Simulation summary

- In4Ga2P3As3 (Cm), -1.5% uniaxial strain along [001]: PBEsol volume 24.7 Å³ per atom
- tetragonal Mn2Sb (P4/nmm), -1.5% uniaxial strain along [001]: PET-OMat-S (machine-learned potential) volume 16.6 Å³ per atom [measured: unstrained Mn2Sb (P4/nmm): volume = 18.17 Å³/atom (diffraction)]
- α-PbO2-type titanium dioxide, +1.5% biaxial strain in the (100) plane: GFN1-xTB (tight binding) volume 9.3 Å³ per atom [measured: unstrained TiO2 (P42/mnm): volume = 10.41 Å³/atom (diffraction)]
- t-zirconia, +0.8% uniaxial strain along [100]: rigid-ion Morse (force field) volume 11.0 Å³ per atom [measured: unstrained ZrO2 (P42/nmc): volume = 11.16 Å³/atom (diffraction)]
- Ni4TiSi3 (R3): MACE-MPA-0 (machine-learned potential) volume 11.8 Å³ per atom
- Ag2PdSn (Pm), -1% biaxial strain in the (100) plane: r2SCAN volume 17.7 Å³ per atom
- GaBAs2 (P-4m2), at 4 GPa: PET-OMat-S (machine-learned potential) volume 17.8 Å³ per atom
- strontium magnesium tungstate (Fm-3m): PBEsol volume 12.3 Å³ per atom
- MoRu2Al (Fm-3m): revPBE volume 14.5 Å³ per atom
- Al3As2Sb (P3m1): SevenNet-l3i5 (machine-learned potential) volume 25.9 Å³ per atom
- AuCuBrI (P3m1): PBE+D3 volume 25.4 Å³ per atom
- 8H-silicon carbide: PET-MAD-S 1.6+D3(BJ) (machine-learned potential) volume 10.2 Å³ per atom [measured: volume = 10.34 Å³/atom (8-layer polytype, diffraction)]